Calculations on alpha-Ga2O3 (R-3c) (-3.6% biaxial strain in the (10-10) plane) with GFN1-xTB (tight binding) yield a volume of 10.1 Å³/atom. In the lab, unstrained Ga2O3 (C2/m) shows a volume of 10.44 Å³/atom (273 K, diffraction).
With optB86b-vdW, we obtain for CdMg4S4Se (I-4m2) a volume of 23.9 Å³/atom.
With r2SCAN, we obtain for LuSbS4 (C2/c) a volume of 22.4 Å³/atom.
Calculations on Sc2AgGa3 (Pmm2) with BEEF-vdW yield a volume of 18.6 Å³/atom.